Crystal, Symmetry, System, measured, Theory, Remark, E_f [eV per atom]
PdNi2, Immm, spins ferromagnetic, -, DFT-PBEsol, doubtful: it includes the strain energy of another functional's geometry, 0.08
monoclinic IrNi3GeSi3, "Pm, No. 6", -, -, DFT-r2SCAN, doubtful: it includes the strain energy of another functional's geometry, -0.47
cubic InAlC (indium aluminum carbide), "F-43m, No. 216", -, -, PBE+D3, -, 1.20
orthorhombic MgGeN2, Pna21, -, -, PBE+D3(BJ), -, -0.65
La2Y2Lu2O9, P3m1, -, -, DFT-PBE, -, -3.40
trigonal PbSc4Te7 (lead scandium telluride), "P-3m1, No. 164", -, -, rev-vdW-DF2, -, -1.07
rhombohedral BaSi2 (barium silicide), "R-3m, No. 166", -, BaSi2 (Pnma): formation enthalpy -36.6 kcal/mol (298 K), DFT (LDA), -, -0.42
cubic W3Co3C (tungsten cobalt carbide), "Fd-3m, No. 227", -, -, DFT-PBE, -, -0.01
rutile HfO2, -, -, "HfO2 (monoclinic, P21/c): formation enthalpy -1144.7 kJ/mol (298 K)", DFT (LDA), doubtful: it includes the strain energy of another functional's geometry, -3.95
cubic intermetallic FePt, "Pm-3m, No. 221", -, FePt (P4/mmm): formation enthalpy -45.9 kJ/mol (give or take 0.02), SCAN, not the ground state; doubtful: it includes the strain energy of another functional's geometry, -0.29
cubic intermetallic Ce3In, "Pm-3m, No. 221", -, -, SevenNet-l3i5 (machine-learned potential), -, -0.21
tetragonal Sr2TiBiO6 (strontium titanium bismuth oxide), "P4/mmm, No. 123", -, -, DFT-PBEsol, doubtful: it includes the strain energy of another functional's geometry, -2.51
MgSiN2, P3m1, -, -, DFT-PBEsol, -, -0.90
MgCo6P4, P-6m2, -, -, DFT-r2SCAN, doubtful: it includes the strain energy of another functional's geometry, -0.56
hexagonal SrFCl, "P6_3/mmc, No. 194", -, -, SevenNet-l3i5 (machine-learned potential), -, -3.23
Sn3SSe5, P3m1, -, -, rev-vdW-DF2, -, -0.36